Calculated properties

Task: estimate the r2SCAN meta-GGA result for SrLa₃Al₈ (space group R3m).
Answer: crystal density 4.41 g cm⁻³, decomposition energy (negative if stable) 8 meV per atom, E_coh per atom 4.00 eV per atom and density of states at the Fermi level 0.65 per eV per atom

Q: What does r2SCAN+rVV10 give for K₂GeAs₂ (space group Ibam)?
A: The net magnetization is 0.00 Bohr magnetons per atom.

Q: What does r2SCAN+U give for Li₂Ni₃CoO₈ (space group Cm)?
A: The crystal density is 4.83 g cm⁻³ and the decomposition energy (negative if stable) is 109 meV per atom.

Q: What does r2SCAN+rVV10 give for Co₂MnSe₄ (space group Fd3̄m)?
A: The crystal density is 6.24 g cm⁻³, the decomposition energy (negative if stable) is 30 meV per atom and the E_coh per atom is 3.95 eV per atom.

Task: estimate the r2SCAN meta-GGA result for CaB₂O₄ (space group C2/c).
Answer: atomic volume 10.9 A^3/atom
As measured, CaB2O4 (Pccn) has a volume of 10.35 Å³/atom (diffraction).

Q: What does r2SCAN meta-GGA give for CrFeGe₃ (space group P4̄c2)?
A: The ΔEf is 0.16 eV per atom.

Task: estimate the HSE06 hybrid DFT result for Sr₂BiTaO₆ (space group R3).
Answer: ΔEf -2.57 eV per atom

Q: What does r2SCAN meta-GGA give for NaMn₃Fe₂S₆ (space group C2)?
A: The highest magnetic moment on any atom is 4.08 μ_B, the magnetisation μ0M is 0.27 T, the magnitude of the spin polarisation of the Fermi-level density of states is 100 % and the energy of the lowest non-ferromagnetic order relative to the ferromagnetic state is -277 meV per magnetic atom.

Task: estimate the r2SCAN+rVV10 result for MgVO₃ (space group Cmcm).
Answer: shear modulus 36 GPa and E-modulus 97 GPa

Q: What does r2SCAN meta-GGA give for T12-Si?
A: The ΔEf is 0.06 eV per atom.

Task: estimate the r2SCAN+rVV10 result for NiCl3 (space group R-3).
Answer: atomic volume 18.9 A^3/atom

Q: What does r2SCAN+U give for VMoO₅ (space group P4/nmm)?
A: The atomic volume is 13.8 A^3/atom.
In the lab, VMoO5 (P4/n) shows a volume of 13.30 Å³/atom (diffraction).

Q: What does r2SCAN+rVV10 give for TlSbSe2 (space group P21/c)?
A: The shear modulus is 7.1 GPa and the E-modulus is 18.9 GPa.

Q: What does DFT (PBE) give for layered LiNbO₂?
A: The ΔEf is -2.39 eV per atom.

Q: What does r2SCAN+rVV10 give for GeNb₂Te₄ (space group P2₁/c)?
A: The atomic volume is 26.6 A^3/atom.

Task: estimate the PBEsol+DMFT at 600 K with a fixed double counting result for Cu3Ir4O12 (space group Im-3) (double counting: fixed, kelvin: 600).
Answer: magnetic-ion share of the DMFT DOS at the gap edge where that share is smaller (0 if gapless or if a wide band sets the gap) 0.0 %

Task: estimate the DFT (PBE) result for Tb₃BO₆ (space group Cmc2₁) (remark: 4f moments left out).
Answer: net magnetization 0.00 Bohr magnetons per atom

Task: estimate the DFT (PBE) result for EuGa (space group C2/m).
Answer: net magnetization 0.00 Bohr magnetons per atom

Q: What does r2SCAN fit to orders, Monte Carlo give for LaTiOsO₆ (space group P4₂/m) (transition: Néel)?
A: The T_N (fit to magnetic configurations) is 174 K.

Q: What does DFT (PBE) give for Cs3BiBr6 (space group P21/c)?
A: The net magnetization is 0.00 Bohr magnetons per atom.

Q: What does HSE06 hybrid DFT give for CsAsSO₆ (space group P2₁/m)?
A: The calculated minimum direct band gap is 5.13 eV.

Task: estimate the r2SCAN meta-GGA result for RbCuCl₂ (space group Pa3̄).
Answer: calculated minimum direct band gap 3.52 eV

Q: What does r2SCAN meta-GGA give for Sc₃PtAu₃Al₂ (space group Amm2) (spin-restricted)?
A: The ΔEf is -0.94 eV per atom.

Task: estimate the r2SCAN+rVV10 result for RbAuI₃ (space group C2/m).
Answer: ΔEf -0.75 eV per atom